Calculated properties

Compound, Symmetry, System, experiment, Theory, Remark, Result
trigonal Co2Zn2Ge, No. 164, -, -, SevenNet-0 (machine-learned potential), -, shear modulus (Hill average) 38.32 GPa; Young's modulus (Hill average) 103.0 GPa; elastic constant C11 171.9 GPa; elastic constant C12 101.1 GPa; elastic constant C13 66.89 GPa; elastic constant C33 176.2 GPa
monoclinic CoAlSi, No. 11, -, -, r2SCAN, -, volume 13.4 Å³/atom
rhombohedral yttrium orthoaluminate (YAlO3), No. 155, -, YAlO3 (P63/mmc): volume 12.34 Å³/atom (diffraction), MS1, -, volume 11.4 Å³/atom
InGa3PSb3, Pmm2, -, -, HISS, -, volume 27.4 Å³/atom
GdGaO3, R3c, -, -, PBEsol, -, hole mass (harmonic mean over directions) 1.995 m_e; shear modulus (Hill average) 72.03 GPa; Young's modulus (Hill average) 185.4 GPa; highest zone-centre vibration of the computed cell 688.5 cm⁻¹; largest spin moment on one atom 6.860 μB; Poisson's ratio (Hill average) 0.287
tetragonal ordered HgS0.5Te0.5, No. 115, "(001) biaxial strain, ε = +2%", -, r2SCAN, without LO-TO splitting, highest zone-center phonon frequency 201 cm-1
BaBeSiO4, Cm, -, -, r²SCAN+D3(BJ)-ATM, doubtful: it includes the strain energy of another functional's geometry, formation energy -3.21 eV/atom
monoclinic K2SrPb2Se4, No. 12, -, -, r2SCAN, -, mean distance from the K site to its 14 nearest neighbours 3.898 Å